According to r2SCAN, GaLiNa2As2 in Cmce has a computed least direct gap of 1.33 eV.

According to r²SCAN+U, NbCrF6 in I4/m has a volume of 16.3 Å³/atom. When NbCrF6 (I4/mmm) is measured, the volume is 16.22 Å³/atom (293 K, diffraction).

At the PBE level, CaOs2B2 in I4/mmm shows a volume of 16.0 Å³/atom.

According to r²SCAN+U, TiNi5O2F10 in P-42_1m has a density of 4.71 g/cm³ and an energy above competing phases of 64 meV/atom.

At the a learned potential, which relaxed it where DFT didn't level, CdRb4As2 in Pnma shows a volume, as a learned potential alone relaxes it of 38.12 Å³ per atom, a formation energy, as a learned potential alone relaxes it of -0.430 eV per atom and an energy above rivals, as a learned potential alone relaxes it of 28 meV per atom.

At the r2SCAN level, the (010) surface plane of Os2ReNb in Cmcm shows a work function of 4.96 eV.

At the r2SCAN level, AuCs2O2I in P2_1/m shows a formation energy of -1.17 eV/atom.

According to PBE, RuSm in Pnma has a bulk modulus of 82 GPa.

According to DD-RSH-CAM with spin-orbit coupling, RbSnSb in P63mc has a computed band gap of 0.68 eV.

At the r2SCAN level, MnBO3 in R-3 shows a density of 4.20 g/cm³, an energy above competing phases of 11 meV/atom and a cohesive energy of 5.90 eV/atom.

According to r²SCAN+U, scheelite-type CrYO4 (remark: the magnetic order is undecided) has a lead of parallel spins over the best other order of -0.4 meV per magnetic atom.

According to PBE, stannite-type SnMnCu2S4 has a computed band gap of 0.00 eV. As measured, it has a band gap of 1.59 eV (stannite, direct).

At the r2SCAN level, PrRbO2 in Cmcm shows a formation energy of -2.59 eV/atom.

At the r2SCAN level, TiCaSr3O6 in I4mm shows a formation energy of -3.20 eV/atom.

At the r2SCAN level, YbO in P6_3/mmc (nonmagnetic calculation) shows a volume of 14.0 Å³/atom. Experiment gives YbO (Fm-3m) a volume of 14.35 Å³/atom (diffraction).

At the PBE+U linear response level, TiFeSr2O6 in P4/mmm (transition: Curie) shows a Curie-Weiss temperature by linear response of 597 K, a magnon bandwidth by linear response of 201 meV and a spin-wave stiffness by linear response of 124 meV Å².